DFT results

According to SCAN, orthorhombic SnCu2Te3 (Imm2, orthorhombic) (4.5 GPa) has a theoretical band gap of 0.00 eV.
At the HSE06 level, cubic ScSr2PO6 (Fm-3m, cubic) shows a theoretical band gap of 5.64 eV.
According to PBEsol, cubic Cu2ScMg (Fm-3m, cubic) has a theoretical band gap of 0.00 eV.
At the GFN1-xTB (tight binding) level, rhombohedral InB4NAs4 (R3m, rhombohedral) shows a theoretical band gap of 0.48 eV.
At the r2SCANh level, rhombohedral In2Zn2CdO6 (R3m, rhombohedral) shows a theoretical band gap of 1.77 eV.
According to HISS, rhombohedral SnPb2Mg2S5 (R3m, rhombohedral) (+1.2% [0001] uniaxial strain) has a theoretical band gap of 0.83 eV.
According to vdW-DF-cx, orthorhombic SnInHf (Cmcm, orthorhombic) has a theoretical band gap of 0.00 eV.
At the HSE06 level, SrCa2F6 (P-31m) (+0.8% biaxial strain in the (0001) plane) shows a theoretical band gap of 8.74 eV.
At the r2SCAN level, tetragonal InLa2Si (P4/mmm, tetragonal) (in the unit cell of La2InGa) shows a theoretical band gap of 0.00 eV.
According to HISS+SOC, monoclinic Ga2InTe2Se (Cm, monoclinic) ((001)-plane biaxial strain: +1.5%) has a theoretical band gap of 1.72 eV.
At the HSE06 level, CaFe2O4-type Sc2SrO4 shows a theoretical band gap of 5.17 eV.
According to HISS+SOC, trigonal Ta3NaLi2O9 (P-3m1, trigonal) has a theoretical band gap of 4.44 eV.
At the HSE06 level, monoclinic ZnCdMg2Se4 (Cm, monoclinic) shows a theoretical band gap of 2.59 eV.
At the PBEsol level, ScTiN (P-6m2) (on the lattice of ScZrN) shows a theoretical band gap of 0.00 eV.
According to HSE06, monoclinic VCa2AsO7 (Cm, monoclinic) (under uniaxial strain of +1% in the [100] direction, other dimensions fixed) has a theoretical band gap of 5.26 eV.
According to PBEsol, SrClBr (R-3m) (+0.5% biaxial strain in the (11-20) plane) has a theoretical band gap of 4.59 eV.
According to HSE06, rhombohedral BiZn3Ca3As2H3 (R3, rhombohedral) (in the unit cell of Ca3Zn3BiSb2H3) has a theoretical band gap of 1.60 eV.
In experiments on BiPO4 (phase not stated) at ambient pressure, the band gap is 4.2 eV (approximate value). At the PBE0 level, orthorhombic BiPO4 (Cmcm, orthorhombic) (6 GPa) shows a theoretical band gap of 5.94 eV.
According to HSE06, orthorhombic La2OTeS (Ima2, orthorhombic) has a theoretical band gap of 1.49 eV.
At the rev-vdW-DF2 level, Ta3ZrW2 (P4/mmm) (+1% uniaxial strain along [001]) shows a theoretical band gap of 0.00 eV.
According to HSE06, trigonal CoAs2O6 (P-31m, trigonal) (remark: not the ground state) has a theoretical band gap of 4.13 eV.
At the PBEsol level, rhombohedral Ba2SSe (R-3m, rhombohedral) (under uniaxial strain of -2.4% in the [0001] direction, other dimensions fixed) shows a theoretical band gap of 1.80 eV.
According to rev-vdW-DF2, orthorhombic TlCo3Mn2 (Cmmm, orthorhombic) has a theoretical band gap of 0.00 eV.
Measurements on MnGa2S4 (I-4) find a band gap of 3.75 eV (single crystal, along c, spectroscopic ellipsometry). At the r2SCAN+rVV10 level, MnGa2S4 (I-4) shows a theoretical band gap of 1.98 eV.